Calculated properties

compound; space group; case; experimental value; theory; result
Ta4MoSSe9; No. 8; -; -; r²SCAN+D3(BJ); "cell parameter a 5.899 Å; b 3.406 Å; unit-cell parameter c 32.04 Å"
AuAlS2; No. 72; substitutional mercury on the aluminum site (HgAl), 1 in 8; -; r²SCAN+D3(BJ); "cell parameter a 6.387 Å; b 8.894 Å; unit-cell parameter c 5.991 Å; average distance from the impurity site to the 4 nearest atoms 2.553 Å; lattice volume change on a per-atom basis 0.190 %"
A15 Mo3Al; No. 223; -; a = 4.95 Å (A15); DFT (r2SCAN); cell parameter a 4.946 Å
Ti5CuSb2; No. 15; -; -; DFT (r2SCAN); "cell parameter a 11.59 Å; b 10.40 Å; unit-cell parameter c 5.127 Å"
Lu2Si2O7; C2/m; Ge substituting for Si, 1 in 8; -; hybrid DFT (HSE06); "cell parameter a 6.776 Å; b 8.893 Å; unit-cell parameter c 4.761 Å; average distance from the impurity site to the 4 nearest atoms 1.734 Å; lattice volume change on a per-atom basis 1.008 %"
ordered In0.75Ga0.25Se0.5S0.5; No. 6; -; -; r²SCAN+D3(BJ); "cell parameter a 6.717 Å; b 3.871 Å; unit-cell parameter c 16.42 Å"
Ca3NSb; No. 194; substitutional selenium on the antimony site (SeSb), 1 in 6; -; DFT (r2SCAN); "cell parameter a 6.813 Å; unit-cell parameter c 6.004 Å; average distance from the impurity site to the 12 nearest atoms 3.556 Å; lattice volume change on a per-atom basis -0.513 %"
tungsten diphosphide; No. 36; -; a = 3.168, b = 11.165, c = 4.975 Å (295 K, X-ray diffraction, on the paper's own axes), density = 9.17 g/cm³ (MoP2 type); DFT (r2SCAN); "cell parameter a 3.184 Å; b 11.17 Å; unit-cell parameter c 4.990 Å; crystallographic density D_x 9.200 g/cm^3; mean nearest-neighbor separation 2.267 Å; shortest interatomic distance d_min 2.158 Å"
vanadium aluminium carbide MAX phase; -; substitutional arsenic on the aluminum site (As_Al), 1 in 8; -; DFT (PBEsol); "cell parameter a 2.890 Å; unit-cell parameter c 12.86 Å; average distance from the impurity site to the 12 nearest atoms 2.771 Å; lattice volume change on a per-atom basis -0.518 %"
scandium sesquitelluride; No. 2; -; -; DFT (r2SCAN); "cell parameter a 7.178 Å; b 7.186 Å; unit-cell parameter c 13.82 Å"
HfSSe; No. 11; -; -; r²SCAN+D3(BJ); "cell parameter a 6.076 Å; b 3.683 Å; unit-cell parameter c 12.74 Å; crystallographic density D_x 6.744 g/cm^3; mean nearest-neighbor separation 2.567 Å; β (conventional cell) 90.83 deg"
Sc4ZrZn; P4/mmm; -; -; DFT (r2SCAN); "cell parameter a 3.260 Å; unit-cell parameter c 12.78 Å"
Zn3S2Te; No. 44; -; -; DFT (r2SCAN); "cell parameter a 3.990 Å; b 11.96 Å; unit-cell parameter c 5.604 Å"
nickel(II) perrhenate; No. 164; -; a = 5.669, c = 6.144 Å (trigonal); r²SCAN+rVV10; "cell parameter a 5.643 Å; unit-cell parameter c 5.979 Å; crystallographic density D_x 5.631 g/cm^3; mean nearest-neighbor separation 1.747 Å; average interlayer spacing 5.979 Å"
CePd2Zn3; No. 191; -; a = 5.384, c = 4.277 Å (X-ray diffraction); DFT (PBEsol); "cell parameter a 5.225 Å; unit-cell parameter c 4.318 Å"
RbNaHg2Br6; R-3; In substituting for Hg, 1 in 8; -; DFT (PBEsol); "cell parameter a 7.176 Å; unit-cell parameter c 24.77 Å; average distance from the impurity site to the 6 nearest atoms 2.706 Å; lattice volume change on a per-atom basis 1.380 %"
Ti3WSi8; No. 21; -; -; DFT (r2SCAN); "cell parameter a 8.202 Å; b 8.510 Å; unit-cell parameter c 4.727 Å"
Zr2Ir3In2; No. 166; -; -; DFT (r2SCAN); "cell parameter a 4.609 Å; unit-cell parameter c 21.79 Å"
VTi3C3N; No. 160; substitutional phosphorus on the nitrogen site (P_N), 1 in 4; -; DFT (r2SCAN); "cell parameter a 3.053 Å; unit-cell parameter c 29.72 Å; average distance from the impurity site to the 6 nearest atoms 2.309 Å; lattice volume change on a per-atom basis 3.742 %"
Sn3TeSe8; -; 2D sheet; -; DFT (r2SCAN); "cell parameter a 7.731 Å; thickness t measured between outermost atomic centres 3.209 Å"
BaRh2SnAs; No. 107; substitutional phosphorus on the arsenic site (PAs), 1 in 5; -; DFT (r2SCAN); "cell parameter a 4.145 Å; unit-cell parameter c 13.54 Å; average distance from the impurity site to the 4 nearest atoms 2.292 Å; lattice volume change on a per-atom basis -0.660 %"
Ga8NP7; No. 146; -; -; DFT (r2SCAN); "cell parameter a 9.239 Å; unit-cell parameter c 11.41 Å"
iron trichloride; No. 1; substitutional selenium on the chlorine site (SeCl) (site 3 of 6), 1 in 24; -; r²SCAN+D3(BJ); "cell parameter a 3.699 Å; b 6.890 Å; unit-cell parameter c 9.276 Å; average distance from the impurity site to the 2 nearest atoms 2.403 Å; lattice volume change on a per-atom basis -0.110 %"
barium yttrium tantalate; No. 87; substitutional calcium on the yttrium site (CaY), 1 in 4; -; DFT (r2SCAN); "cell parameter a 5.975 Å; unit-cell parameter c 8.497 Å; average distance from the impurity site to the 6 nearest atoms 2.287 Å; lattice volume change on a per-atom basis 0.529 %"